DFT results

## rhombohedral GaLaO3, +2.4% isotropic strain within the (0001) plane
PBE results
cell volume per atom: 12.6 Å³ per atom
measured: unstrained GaLaO3 (R-3c): volume = 11.91 Å³/atom (diffraction)

## ordered In0.75Ga0.25Te0.5Se0.5 (P3m1, #156), +1.5% isotropic strain within the (0001) plane
PBE+D3(BJ) results
E(ε) − E(0): 2.505 meV/atom
mean in-plane stress σ∥ (positive = tensile): 0.935 GPa

## cadmium zinc chloride Cd2ZnCl6 (C2/m, #12), -0.8% isotropic strain within the (010) plane
GLLB-SC results
effective mass of electrons: 0.43 m_e

## HfSF2 (P4/mmm, #123)
r2SCAN results
length of lattice vector a: 4.133 Å
lattice constant c: 4.836 Å
density: 4.995 g/cm3
mean NN distance: 2.155 Å

## potassium copper bismuth iodide K2CuBiI6 (Fm-3m, #225)
PBEsol results
cell volume per atom: 39.2 Å³ per atom

## ordered In0.75Ga0.25N (P63mc, #186), -1% isotropic strain within the (10-10) plane
GFN1-xTB (tight binding) results
E(ε) − E(0): 1.440 meV/atom
mean in-plane stress σ∥ (positive = tensile): -1.452 GPa

## indium gallium phosphide In6GaP7 (R3m, #160)
PBEsol results
effective mass of electrons: 0.06 m_e

## rubidium potassium vanadium oxide Rb2KVO8 (I-42m, #121)
LDA results
remark: doubtful: it includes the strain energy of another functional's geometry
ΔHf: -1.58 eV per atom

## LuScSi2O7 (C2, #5), -1.5% axial strain in the [100] direction
PBE results
cell volume per atom: 12.2 Å³ per atom

## ordered ZnS0.5Se0.5 (P3m1, #156), P = 1.5 GPa
PBE+D3 results
calculated band-gap energy: 1.61 eV

## ZrHfSiN (R3m, #160)
PBEsol results
density: 8.638 g/cm3
mean NN distance: 2.365 Å
length of lattice vector a: 3.220 Å
lattice constant c: 20.03 Å
average distance from the Zr site to its 3 nearest neighbors: 2.271 Å

## ordered Hf0.5Zr0.5O2 (P-4m2, #115)
PBEsol results
total (electronic + ionic) dielectric constant: 55.3
measured: Hf0.5Zr0.5O2 (ferroelectric orthorhombic, Pca21): static permittivity = 40 (film, 10 nm, C-V measurement)

## TaSiC2 (P3m1, #156), P3m1-type order, 38% pairs of dissimilar atoms
PBEsol results
remark: doubtful: the average over energy may be far from the value at the Fermi level itself, and can even change the other way
density of states N(E) averaged over approximately EF ± 0.4 eV: 0.321 states/eV per atom

## Sc3RuIr2P3 (Amm2), -1% biaxial strain in the (010) plane
rVV10 results
density of states N(E) averaged over approximately EF ± 0.2 eV: 0.512 states/eV per atom

## Cu3SbTe4 (R3m), at 1.5 GPa
r2SCAN results
density of states N(E) averaged over approximately EF ± 0.2 eV: 0.512 states/eV per atom

## scandium aluminum oxide ScAl3O6 (R3, #146)
MACE-MPA-0 (machine-learned potential) results
cell volume per atom: 9.4 Å³ per atom

## GeSi2N4 (Pm, #6), -1.5% axial strain in the [100] direction
PBEsol results
cell volume per atom: 11.0 Å³ per atom

## cadmium titanium tin oxide Cd2TiSnO6 (R3, #146), +1% isotropic strain within the (0001) plane
r2SCAN results
length of lattice vector a: 5.442 Å
lattice constant c: 14.80 Å
density: 6.395 g/cm3
mean NN distance: 2.037 Å
minimum distance from Sn to its nearest neighbors: 2.043 Å
longest Sn bond length in the first coordination shell: 2.133 Å

## TiTa2Si6 (C222), -0.8% uniaxial strain along [100]
PBEsol results
length of lattice vector a: 4.690 Å
b-axis lattice constant: 8.230 Å
lattice constant c: 6.559 Å
density: 7.585 g/cm3
mean NN distance: 2.553 Å
minimum distance from Ta to its nearest neighbors: 2.603 Å

## NiVTe4 (P21/m), +2.4% uniaxial strain along [010]
PBEsol results
length of lattice vector a: 6.083 Å
b-axis lattice constant: 3.669 Å
lattice constant c: 12.85 Å
density: 7.181 g/cm3
mean NN distance: 2.563 Å
minimum distance from Te to its nearest neighbors: 2.531 Å

## ordered Cd0.5Zn0.5S (R3m, #160), lattice parameters set to CdZnSe2 values
LDA results
remark: without LO-TO splitting
highest-frequency Γ mode without LO–TO splitting: 287 cm⁻¹

## Nb2TiVO8 (Cm)
HSE06 results
maximum atom-resolved spin moment: 1.401 Bohr magnetons

## cubic SrF2 (Fm-3m)
PBEsol+U results
calculated band-gap energy: 6.61 eV

## Si5C3Ge2 (Imm2), +3% biaxial strain in the (001) plane, other dimensions held
r2SCAN results
density of states N(E) averaged over approximately EF ± 0.2 eV: 0.076 states/eV per atom
mean in-plane stress σ∥ (positive = tensile): 8.087 GPa

## ordered In0.625Al0.375N (P3m1, #156)
MACE-MPA-0 (machine-learned potential) results
cell volume per atom: 14.0 Å³ per atom

## barium cadmium chromium oxide BaCd2Cr6O12 (P-6, #174)
PBE+U results
length of lattice vector a: 9.450 Å
lattice constant c: 3.067 Å

## silver bismuth vanadium oxide AgBiV4O12 (P-1, #2), +3% axial strain in the [010] direction
PET-OMAD-S (machine-learned potential) results
cell volume per atom: 14.9 Å³ per atom

## α-quartz SiO2 (P3221, #154)
LDA results
calculated minimum direct energy gap: 6.024 eV
measured: SiO2 (P42/mnm): optical gap = 8.75 eV (single crystal, 290 K, optical absorption threshold)

## tungsten vanadium sulfide WVS4 (P-6m2, #187), +1% axial strain along [1-100] at fixed cross-section
PBE+D3(BJ) results
density of states N(E) averaged over approximately EF ± 0.2 eV: 0.301 states/eV per atom
spin polarization P close to the Fermi level: -40.49 %
maximum atom-resolved spin moment: 0.709 Bohr magnetons
E(ε) − E(0): 1.032 meV/atom
axial stress under uniaxial loading (tensile positive): 2.138 GPa

## L10 MnPd (P4/mmm, #123)
r2SCAN results
remark: not the ground state; doubtful: it includes the strain energy of another functional's geometry
ΔHf: -0.49 eV per atom

## MoSeTe (P-6m2, #187), -1.5% isotropic strain within the (0001) plane
rVV10 results
frequency of the lowest Γ-point optical mode (negative values denote imaginary frequencies): 23.78 cm⁻¹

## ordered In0.5Al0.5P (P3m1, #156)
GFN1-xTB (tight binding) results
cell volume per atom: 23.9 Å³ per atom